First-principles data

HSE06 run on half-Heusler RhSnTa finished: calculated direct band gap = 2.102 eV
rMS-RPBEl run on CaO6SW (space group #143) finished: calculated direct band gap = 3.300 eV
HSE06 run on Bi2Cs2O5 (space group #1), uniaxially strained by -2.25% along [100], zero transverse strain finished: calculated direct band gap = 2.915 eV
HISS run on AsGa3InP3 (space group #156) finished: calculated direct band gap = 1.827 eV
r2SCAN0+SOC run on BeHg3S4 (space group #121) finished: calculated direct band gap = 2.291 eV
HSE06 run on AgPS (space group #62), under an applied pressure of 4.5 GPa finished: calculated direct band gap = 1.076 eV
HSE06 run on CGe3Si6Sn2 (space group #5) finished: calculated direct band gap = 0.492 eV
GW (G₀W₀@HSE06) run on gamma-Ge3N4 (space group #227), -1% strain applied along the [001] axis finished: calculated direct band gap = 3.583 eV
HSE06 run on NbPtGa (space group F-43m), -1% uniaxial strain along [001] finished: calculated direct band gap = 1.024 eV
LDA run on ClRb (space group #160) finished: calculated direct band gap = 4.678 eV [lab value: ClRb (NaCl structure, Fm-3m): band gap = 8.5 eV]
r2SCANh run on ordered In0.5Al0.5P (space group #115), (100) plane strained biaxially by +3% finished: calculated direct band gap = 1.954 eV [lab value: In0.5Al0.5P (alloy, F-43m): smallest direct gap = 2.69 eV (film, 5 K)]
LDA run on BiSbTe3 (space group P21/m) finished: calculated direct band gap = 0.657 eV